4H-ZnS (P63mc): calculated and measured properties

Band gap
- calculated, r²SCAN: 2.76 eV
- calculated, mBJ: 3.80 eV
- calculated, PBE: 2.05 eV
- calculated, GW (G₀W₀@HSE06): 3.94 eV
- calculated, PBEsol: 2.12 eV
- calculated, GW (G₀W₀@PBEsol): 3.08 eV
- calculated, GW (G₀W₀@r²SCAN): 3.57 eV
- calculated, HSE06: 3.41 eV
- calculated, DD-PBE0: 3.36 eV
- calculated, PBE0: 3.99 eV
- calculated, vdW-DF3-opt2: 1.98 eV
- calculated, vdW-DF-cx: 2.38 eV
- calculated, PBEsol+D3(BJ): 1.91 eV
- calculated, GW (G₀W₀@PBE): 3.12 eV
- experiment: 3.85 eV (4H)

Lattice constant c
- calculated, PBEsol: 12.4 Å
- calculated, PBE: 12.6 Å
- calculated, r²SCAN: 12.47 Å
- calculated, HSE06: 12.54 Å
- calculated, LDA: 12.28 Å
- experiment: 12.46 Å (4H)
- experiment: 12.48 Å (4H)
- experiment: 12.45 Å (4H)

Volume
- calculated, vdW-DF3-opt1: 19.31 Å³/atom
- calculated, LDA: 18.71 Å³/atom
- calculated, PET-OMAD-S (machine-learned potential): 19.23 Å³/atom
- calculated, r²SCAN+D3(BJ): 19.28 Å³/atom
- calculated, PBEsol: 19.24 Å³/atom
- calculated, vdW-DF2: 21.63 Å³/atom
- calculated, r²SCAN: 19.56 Å³/atom
- calculated, MACE-MPA-0+D3(BJ) (machine-learned potential): 19.51 Å³/atom
- calculated, PBE: 20.19 Å³/atom
- calculated, r²SCAN+D4: 19.35 Å³/atom
- calculated, vdW-DF-C09: 19.76 Å³/atom
- calculated, HSE06: 19.97 Å³/atom
- calculated, CHGNet 0.3.0 (machine-learned potential): 20.25 Å³/atom
- calculated, MACE-MPA-0 (machine-learned potential): 20.24 Å³/atom
- experiment: 19.81 Å³/atom (4-layer polytype, diffraction)

Lattice constant a
- calculated, LDA: 3.748 Å
- calculated, PBE: 3.848 Å
- calculated, PBEsol: 3.787 Å
- calculated, HSE06: 3.835 Å
- calculated, r²SCAN: 3.808 Å
- experiment: 3.82 Å (4H)
- experiment: 3.814 Å (4H)
- experiment: 3.81 Å (4H)
- experiment: 3.806 Å (4H)